Calculated properties

r2SCAN meta-GGA run on ilmenite BiNaO3 (No. 148) finished: total (electronic + ionic) dielectric constant = 9.6
HSE06 hybrid DFT run on monoclinic Na2H4O6 (No. 12) finished: calculated lowest direct bandgap = 4.50 eV, mass per unit volume = 1.62 g/cm^3, energy relative to competing phases = 225 meV atom⁻¹
r2SCAN meta-GGA run on rhombohedral Ti2BC (No. 166) finished: magnetic moment per atom = 0.00 μB/atom
HSE06 with spin-orbit coupling run on orthorhombic CuRbO (No. 63) finished: difference between the direct and fundamental band gaps (HSE06+SOC) = 0.05 eV, HSE06 energy gap without minus with spin-orbit interaction = 0.00 eV
Boltzmann equation in r2SCAN run on monoclinic BeYRbF6 (No. 11) finished: relative coherence contribution to the lattice thermal conductivity at 300 K (BTE, r2SCAN) = 19 %, isotropic average of the lattice thermal conductivity at 300 K at the r2SCAN level = 2.11 W/(m K), ratio of maximum to minimum directional lattice thermal conductivity at 300 K from the Boltzmann transport equation with the r2SCAN functional = 1.49, lowest directional κ_L at 300 K (r2SCAN, phonon BTE) = 1.79 W/(m K), mean relative phonon linewidth at 300 K (BTE, r2SCAN) = 3.7 %
r2SCAN meta-GGA run on CsCl-type RhFe finished: site magnetic moment (max.) = 3.43 μB, saturation magnetisation μ_0M_s = 1.92 T, abs(P(E_F)) = 82 %, energy of the lowest non-ferromagnetic order relative to the ferromagnetic state = 56 meV per magnetic atom [measured: ordered moment = 3 μB (CsCl structure, for Fe, neutron scattering), saturation moment per atom = 1.85 μB (CsCl-type, polycrystal, 52.0 at.% Rh; high-temperature ferromagnetic phase, extrapolated to 0 K, magnetization)]
r2SCAN meta-GGA run on orthorhombic SrH3F5 (No. 54) finished: magnetic moment per atom = 0.00 μB/atom
HSE06 hybrid DFT run on trigonal Mo2AlRbO8 (No. 164) finished: calculated band gap = 5.60 eV
r2SCAN meta-GGA run on SrCaPb2S4 (P4/nmm) finished: electron DOS mass = 1.26 m_0, m*_e along the lightest axis = 0.21 m_0, heaviest principal electron mass = 17.32 m_0, energy separation to the next conduction band at the CBM = 0.03 eV, valence-band DOS effective mass = 1.43 m_0, smallest principal effective mass of holes = 0.20 m_0
r2SCAN+rVV10 run on monoclinic Sr4N2Te (No. 10) finished: calculated band gap = 0.22 eV
r2SCAN meta-GGA run on orthorhombic LuLaSe3 (No. 62) finished: formation energy per atom = -2.23 eV/atom
r2SCAN meta-GGA run on rhombohedral RbAsTe2 (No. 166) finished: calculated band gap = 0.94 eV
r2SCAN, of the electrons alone, at long wavelengths run on orthorhombic PtK2P2 (No. 63) finished: birefringence δ = 1.416, optical index n = 2.871
r2SCAN meta-GGA run on tetragonal PdSrGe3 (No. 107) finished: formation energy per atom = -0.56 eV/atom
DFT (PBEsol) run on cubic SnRh (No. 198) finished: ratio of the largest to the smallest principal resistivity = 1.00, electron-phonon resistivity at 300 K along the direction of highest conductivity = 47.76 μΩ cm, square-wire resistivity ρ (w = 8 nm, T = 300 K) = 118.9 μΩ cm
phonons alone in r2SCAN, at 300 K run on trigonal RhInTe2 (No. 164) finished: electron λ_mfp (300 K, r2SCAN) = 7.8 nm